Simulation summary

| Crystal | Symmetry | System | measured | Method | Remark | Result |
|---|---|---|---|---|---|---|
| CdZnTe2 | P3m1 | - | - | DFT-r2SCAN | - | volumetric mass density 5.633 g/cm^3; mean NN distance 2.713 Å; a-axis lattice constant 4.470 Å; c-axis length 29.51 Å; avg. NN distance at the Te site (4 neighbors) 2.749 Å |
| Hf2N2O | P-3m1 | - | - | DFT-PBEsol | - | hole effective mass (harmonic mean over directions) 0.307 mₑ |
| NbTi3O8 | C222 | -1% equibiaxial strain in (001) | - | DFT-PBE | - | largest O–ligand distance in the first coordination shell 2.015 Å; (001) out-of-plane strain 1.114 % |
| GeS | F-43m | - | GeS (Pnma): formation enthalpy = -69 kJ/mol (298 K) | optB88-vdW | - | ΔE_f -0.1 eV/atom |
| AlP | R-3m | at a pressure of 12 GPa | - | DFT (LDA) | doubtful: the gap is so narrow that the bands may be inverted | hole effective mass (harmonic mean over directions) 0.418 mₑ |
| WNbO4 | Cmmm | uniaxial [010] strain of -1% | - | DFT-PBEsol | - | cell volume per atom 11 Å³ per atom |
| FeIrMn2 | Fm-3m | - | - | WC | - | total magnetic moment per atom 1.8 Bohr magnetons per atom |
| SnCdSeTe | P4/mmm | on the lattice of SnGeSeTe | - | DFT-PBEsol | - | DOS near E_F (about ±0.2 eV) 0.228 states/eV per atom; mean Fermi speed 6.874 10⁵ m/s |
| Ni4In3Al3 | P2/m | - | - | MACE-MPA-0 (machine-learned potential) | - | B_0 104 GPa |
| TiNbO4 | Pmma | uniaxial [010] strain of -2.25% | - | DFT-PBEsol | doubtful: the average over energy may be far from the value at the Fermi level itself, and can even change the other way | DOS near E_F (about ±0.4 eV) 0.606 states/eV per atom |
| Sr3HfSnO7 | I4mm | +2.25% (001) biaxial strain, out-of-plane dimension fixed | - | DFT-PBEsol | - | m_e* 0.44 mₑ |
| Co3Ni5Ge2Si2 | P3m1 | - | - | PET-OMat-S (machine-learned potential) | without LO-TO splitting | highest optical phonon frequency at Γ 362 cm-1 |
| Pb4Te3Se | Pm-3m | - | - | DFT-PBE | - | cell volume per atom 34 Å³ per atom |
| LiInO2 | I41/amd | - | - | DFT-PBEsol | - | wavenumber of the lowest-lying optical phonon at the Brillouin zone centre (negative if imaginary) 125.9 cm-1; orientationally averaged electronic relative permittivity ε_r,∞ 4.411; zero-frequency electronic refractive index (directional average) 2.100; refractive index difference n_e − n_o -0.011 |
| WMo3 | P2/m | - | - | DFT-PBEsol | - | a-axis lattice constant 2.713 Å; b 4.436 Å; c-axis length 5.193 Å; volumetric mass density 12.73 g/cm^3; mean NN distance 2.711 Å; cell angle beta (conventional cell) 100.0 degrees |
| SnGe2SiO8 | Pmmm | - | - | MACE-MPA-0 (machine-learned potential) | - | cell volume per atom 10 Å³ per atom |
| CdHgSTe | P3m1 | - | - | DFT-r2SCAN | without LO-TO splitting | highest optical phonon frequency at Γ 254 cm-1 |
| Y3Ge6N11 | P4bm | +1.5% equibiaxial strain in (001) | - | HSE06@PBE | - | theoretical minimum direct band gap 3.985 eV |
| Li2BaSrCl6 | P4/mmm | - | - | DFT-PBEsol | - | volumetric mass density 3.479 g/cm^3; mean NN distance 2.568 Å; a-axis lattice constant 4.760 Å; c-axis length 9.509 Å; avg. NN distance at the Cl site (2 neighbors) 2.379 Å |
| TiO2 | P3121 | - | TiO2 (P42/mnm): volume = 10.41 Å³/atom (diffraction) | GFN1-xTB (tight binding) | - | cell volume per atom 17 Å³ per atom |
| Si2GeP4 | P21/m | +3% uniaxial strain along [001] | - | DFT-r2SCAN | - | theoretical bandgap energy 0.0 eV |
| BaBe3O4 | P-62c | - | - | revPBE | - | Voigt–Reuss–Hill shear modulus 72.99 GPa; VRH-averaged elastic modulus E 183.4 GPa; elastic constant C11 253.5 GPa; elastic constant C12 83.53 GPa; elastic constant C13 53.17 GPa |
| AuSbSSe | R3m | - | - | HSE06@PBE | - | theoretical bandgap energy 0.7 eV |
| Mo2VS4Se2 | - | two-dimensional (2D) nanosheet | - | DFT-PBE | doubtful | vacuum work function 5.4 eV |